Computed values

r²SCAN+rVV10 predicts that GaInAsSb (P4/mmm) (at 0.5 GPa) has an electronic density of states near the Fermi level (within about 0.2 eV) of 0.530 states/eV per atom and a mean carrier speed at the Fermi energy of 8.344 10⁵ m/s.

DFT (PBEsol) gives AgBaTeF (P4/nmm) an incompressibility of 49 GPa.

evGW0@r²SCAN gives LaSH (P-6m2) (at 6 GPa) a computed Eg of 3.60 eV.

rev-vdW-DF2 gives MnMoSe4 (C2/m) (on the lattice of CrMnSe4) an average nearest-neighbor distance ⟨dNN⟩ of 2.493 Å and an average of the 6 shortest interatomic distances from the Mo site of 2.548 Å.

r²SCAN+D3(BJ) predicts that In2SeS (P-6m2) (-1% biaxial strain in the (0001) plane) has an atomic volume of 27.7 Å³ per atom.

DFT (PBEsol) predicts that Ni4Ti (R-3m) has a S-wave velocity of the polycrystalline material of 2.861 km/s and a θD^el of 426.1 K.

PET-MAD-S 1.6 (machine-learned potential) gives Re3TaTi (Fmm2) (-2.4% biaxial strain in the (001) plane) an E_strained − E_unstrained of 19.74 meV per atom and a mean in-plane stress σ∥ (positive = tensile) of -9.136 GPa.

Experiment gives Y2Ru2O7 (Fd-3m) an ordered moment of 1.36 μB (cubic pyrochlore, for Ru, neutron powder diffraction). DFT (r2SCAN) predicts that yttrium ruthenate pyrochlore has an electronic density of states near the Fermi level (within about 0.4 eV) of 0.241 states/eV per atom, an electron spin polarization in an energy window around EF of -94.21 % and a maximum spin magnetic moment on a single atom of 1.604 Bohr magnetons.

PET-OMAD-S (machine-learned potential) predicts that LiCs2SbCl6 (Fm-3m) has a polycrystalline longitudinal elastic wave velocity vl of 3.227 km/s, a S-wave velocity of the polycrystalline material of 1.802 km/s and a θD^el of 196.5 K.

rigid-ion Morse (force field) gives Ni2SiO4 (Fd-3m) (-1.5% uniaxial strain along [111]) an E_strained − E_unstrained of 1.995 meV per atom and an axial stress under uniaxial loading (tensile positive) of -4.475 GPa.

PET-OMat-S (machine-learned potential) predicts that Ru4Fe2NiAl7 (C2/m) has an atomic volume of 13.0 Å³ per atom.

MS2 predicts that Sn6AgBa (P4/mmm) has a computed Eg of 0.00 eV.

SOGGA gives TlCr5V6 (Immm) (remark: doubtful: the average over energy may be far from the value at the Fermi level itself, and can even change the other way) an electronic density of states near the Fermi level (within about 0.4 eV) of 0.889 states/eV per atom.

MACE-MPA-0 (machine-learned potential) gives PdPt2Ni8Mn (Amm2) an incompressibility of 196 GPa.

MS1 gives Pd2CoIn (P4/mmm) a net spin moment of 0.48 μB per atom.

hybrid DFT (HSE06) gives Hf2CBi (P63/mmc) an E_f of -0.69 eV per atom.

DFT (PBEsol) gives Bi5GaHg2 (Cm) a calculated density of 11.31 g/cm3, an average nearest-neighbor distance ⟨dNN⟩ of 3.013 Å, an a-axis lattice constant of 9.993 Å, a b-axis lattice constant of 8.775 Å, a cell length c of 6.871 Å and a β (conventional cell) of 132.4 degrees.

rVV10 predicts that C8H2I4O4 (C2/m) has a calculated density of 3.097 g/cm3, an average nearest-neighbor distance ⟨dNN⟩ of 1.442 Å, an a-axis lattice constant of 8.967 Å, a b-axis lattice constant of 10.84 Å, a cell length c of 7.934 Å and a β (conventional cell) of 111.4 degrees.

WC predicts that tantalum monocarbide (P63/mmc) (started as wurtzite) has an electronic density of states near the Fermi level (within about 0.2 eV) of 0.423 states/eV per atom and a mean carrier speed at the Fermi energy of 6.263 10⁵ m/s.

DFT (LDA) predicts that PbSiGe2 (Pmm2) has an electronic density of states near the Fermi level (within about 0.2 eV) of 0.125 states/eV per atom.

r²SCAN+D3(BJ) predicts that carbon disulphide (P42/mnm) (at 0.5 GPa) has an incompressibility of 9 GPa.

SevenNet-0 (machine-learned potential) gives SnZrSi2O8 (I-4) (-1.5% biaxial strain in the (001) plane) an E_strained − E_unstrained of 5.713 meV per atom and a mean in-plane stress σ∥ (positive = tensile) of -6.057 GPa.

When unstrained Ga4Mn (Im-3m) is measured, the band gap is 0 eV (a metal, no gap). DFT (PBEsol) predicts that Ga4Mn (Im-3m) (+2% biaxial strain in the (110) plane, other dimensions held) (remark: not the ground state) has a computed Eg of 0.00 eV.

GAM predicts that Ti5Te4 (I4/m) (-3% uniaxial strain along [110]) (remark: doubtful: the average over energy may be far from the value at the Fermi level itself, and can even change the other way) has an electronic density of states near the Fermi level (within about 0.2 eV) of 0.794 states/eV per atom.

LAK gives Ni2GeSi (P21/m) (+2% biaxial strain in the (001) plane, other dimensions held) an electronic density of states near the Fermi level (within about 0.2 eV) of 0.263 states/eV per atom.

rev-vdW-DF2 gives ZrHfI4Cl2 (C2) (-1% biaxial strain in the (001) plane) a 589 nm reflectivity of 15.20 %, a refractive index n (λ = 589 nm) of 2.276, an imaginary part of the refractive index at 589 nm of 0.071, a refractive index n (λ = 193 nm) of 2.239 and an imaginary part of the refractive index at 193 nm of 1.244.

DFT (r2SCAN) gives LaRuPtSi2 (P4/nmm) an electronic density of states near the Fermi level (within about 0.2 eV) of 0.414 states/eV per atom, a polycrystalline shear modulus in the Voigt-Reuss-Hill approximation of 67.60 GPa, a Young's modulus E in the Hill approximation of 176.4 GPa, a C11 of 265.5 GPa, a C12 of 105.7 GPa and a C13 of 105.1 GPa.

PBEsol+DMFT gives MnGe2 (I4/mmm) a computed Eg of 0.00 eV.

PET-OMat-S+D3(BJ) (machine-learned potential) gives C18H12N2O2 (C2) (at 6 GPa) (remark: without LO-TO splitting) a top zone-centre optical mode of 3227 cm^-1.

Experimentally, unstrained SiO2 (amorphous, fused silica) has a band gap of 9.0 eV (298 K). GLLB-SC predicts that β-cristobalite silicon dioxide (I-42d) (+4.5% shear strain between [100] and [001]) has a computed Eg of 10.13 eV.

vdW-DF-C09 gives AlTi2C MAX phase (+3% biaxial strain in the (10-10) plane) an electronic density of states near the Fermi level (within about 0.2 eV) of 0.359 states/eV per atom.

hybrid DFT (HSE06) gives CuSrSBr (P4/nmm) an atomic volume of 23.6 Å³ per atom.